First-principles data

formula	symmetry	system	lab value	theory	remark	result
Na2 O3 S1	P3̄, No. 147	-	volume 13.10 Å³/atom (diffraction)	r2SCAN+D3	-	volume 13 Å³ per atom
pyrochlore Nd₂Zr₂O₇	-	-	-	r2SCAN	the highest of several	LO phonon at Γ 667 cm⁻¹
In1 Na1 Se2	R3̄m, No. 166	on the r2SCAN structure	-	mBJ	-	theoretical least direct gap 2.22 eV
diamond (C)	-	-	a = 3.567 Å (diamond, natural diamond)	PBE0	-	lattice constant a 3.545 Å
rock-salt HfN	Fm-3m	-	volume 11.53 Å³/atom (diffraction)	BLYP	-	volume 12 Å³ per atom
Fe1 Mo2 O8 Rb1	P3̄m1, No. 164	-	-	PBEsol	the highest polar mode's	TO phonon at Γ 944 cm⁻¹
α-Ta5Si3	I4/mcm	on the r2SCAN structure	formation enthalpy -76 kcal/mol (298 K)	RPA	-	energy of formation -0.6 eV per atom
Ba(IO₃)₂·H₂O	C2/c, No. 15	-	volume 14.91 Å³/atom (diffraction)	BLYP	-	volume 17 Å³ per atom
TiBe12	I4/mmm	-	bulk modulus 136 GPa (ceramic, ultrasonic velocity)	r2SCAN+D3	-	bulk modulus 134 GPa
tetragonal MgF₂	-	-	bulk modulus 102 GPa (298 K)	r2SCAN+D4	-	bulk modulus 107 GPa
alamosite (PbSiO₃)	-	-	a = 11.195, b = 7.037 Å (single crystal, single-crystal X-ray diffraction, on the paper's own axes)	revTPSS	-	lattice constant a 11.259 Å; lattice constant b 7.066 Å; lattice constant c 13.044 Å; cell angle β 119.64 degrees
Gd1 Ru2	P6₃/mmc, No. 194	-	-	r2SCAN	-	spin moment of Gd 7.19 μB; spin moment of Ru 0.70 μB
Eu2 Ge2 O1 S6 Zn1	P4̄2₁m, No. 113	-	-	HSE06	-	energy of formation -1.4 eV per atom
Bi2Hg3S2Cl8	C2/m	-	volume 26.40 Å³/atom (293 K, diffraction)	vdW-DF2	-	volume 30 Å³ per atom
Ba3MgNb2O9	P-3m1	-	-	PBE	of the electrons alone, at long wavelengths	refractive index 2.20; birefringence 0.0406
Fe4 La1 Sb12	Im3̄, No. 204	-	-	AM05	-	spin moment of Fe 0.20 μB
cotunnite-type CaH₂	Pnma, No. 62	-	formation enthalpy -181.5 kJ/mol (single crystal, 298 K)	PBE+D3	-	energy of formation -0.6 eV per atom
Ni3B	Pnma	-	volume 9.48 Å³/atom (293 K, diffraction)	optB86b-vdW	-	volume 9 Å³ per atom
L12 Cu3Au	Pm-3m	-	formation enthalpy -28.45 kJ/mol (quoted from Orr)	HSE06	-	energy of formation -0.1 eV per atom
Ba1 O7 P2 Zn1	P1̄, No. 2	-	-	revPBE	-	lattice constant a 5.505 Å; lattice constant b 7.916 Å; lattice constant c 7.742 Å; cell angle α 102.64 degrees; cell angle β 96.23 degrees; cell angle γ 93.43 degrees
Nd1 O3 Sc1	Pnma, No. 62	-	Nd1 O3 Sc1 (Pnma): refractive index 2.15 (film, ellipsometry at 400 nm)	r2SCAN+D3	of the electrons alone, at long wavelengths	refractive index 2.13; birefringence 0.0548
rutile GeO₂	P4₂/mnm, No. 136	-	bulk modulus 259 GPa (tetragonal)	PET-OMAD, Reuss's bound at 300 K, on a structure that the potential relaxed and DFT didn't	-	bulk modulus 209 GPa
pyrope (Mg₃Al₂Si₃O₁₂)	-	-	shear modulus 90 GPa (garnet, 298 K), Poisson's ratio 0.274 (295 K, Voigt-Reuss-Hill average of measured elastic constants), C11 296 GPa (pyrope, single crystal, 298 K, adiabatic), C12 117 GPa (pyrope, garnet, single crystal, 298 K)	BEEF-vdW	-	isotropic shear modulus 89.1 GPa; isotropic Young's modulus 225 GPa; isotropic Poisson's ratio 0.265; elastic constant C11 277 GPa; elastic constant C12 102 GPa; elastic constant C13 102 GPa
fluorite CdF₂	-	-	zone-centre TO phonon 200 cm⁻¹ (fluorite, far-IR reflectance)	PBEsol	-	TO phonon at Γ 215 cm⁻¹